Q: What does PBEsol+DMFT give for FeCo2PdN [P4/mmm]?
A: The max. long-lived d moment (PM state) is 2.535 μ_B and the maximum instantaneous local moment of a d shell is 2.774 μ_B.

Task: estimate the MACE-MPA-0 (machine-learned potential) result for Fe2Ir [Cmcm] (remark: not the ground state).
Answer: mean atomic volume 13 Å^3/atom

Q: What does r²SCAN give for Y2ScZn6Al6 [Fmmm] ([001] axis strained uniaxially by -2.4%)?
A: The maximum distance from Y to its first-shell neighbors is 3.416 Å and the mean transverse strain ε_trans is 0.491 %.

Task: estimate the MS-PBEl result for PbSn4MgSe6 [P2/m].
Answer: formation energy per atom -0.5 eV/atom

Q: What does WC give for MnCoIn [I4mm]?
A: The density of states within about 0.2 eV of the Fermi energy is 0.703 states/eV per atom, the average Fermi velocity is 3.108 10⁵ m/s, the DOS spin polarization near EF is -36.30 % and the highest spin moment of any atom is 3.224 μ_B.

Q: What does optPBE-vdW give for Ti4RuPd [P4/mmm]?
A: The mean atomic volume is 16 Å^3/atom.

Task: estimate the GGA-PBEsol result for CoPt6In [P4/mmm] (+1% (001) biaxial strain) (remark: not the ground state).
Answer: density of states within about 0.2 eV of the Fermi energy 1.186 states/eV per atom, DOS spin polarization near EF -24.90 %, highest spin moment of any atom 2.073 μ_B, mL (most magnetic element) 0.026 μ_B, strain energy per atom 2.492 meV atom⁻¹ and ⟨σ∥⟩ (tension positive) 2.408 GPa

Q: What does WC give for TiReFe4 [F-43m]?
A: The net magnetic moment μ is 1.1 μ_B/atom.

Task: estimate the MACE-MPA-0+D3(BJ) (machine-learned potential) result for C10H6B2F4N4 [C2/m] (at 4 GPa).
Answer: mean atomic volume 9 Å^3/atom
When C10H6B2F4N4 (C2/m) at ambient pressure is measured, the volume is 10.73 Å³/atom (150 K, diffraction).

Task: estimate the r2SCAN+D3(BJ) result for CClN [Imm2].
Answer: me* 1.11 m_0

Task: estimate the r²SCAN result for Sc5Cu4Al [P4/mmm] ([100] axis strained uniaxially by +1.5%).
Answer: lattice parameter c 16.53 Å, theoretical density 4.792 g/cm3, mean nearest-neighbor separation 2.810 Å, minimum first-shell distance around Cu 2.780 Å, maximum distance from Cu to its first-shell neighbors 2.835 Å and mean transverse strain ε_trans -0.532 %

Task: estimate the PBEsol+SOC result for Ca2OsBiO6 [R-3] (-3% (0001) biaxial strain).
Answer: net magnetic moment μ 0.3 μ_B/atom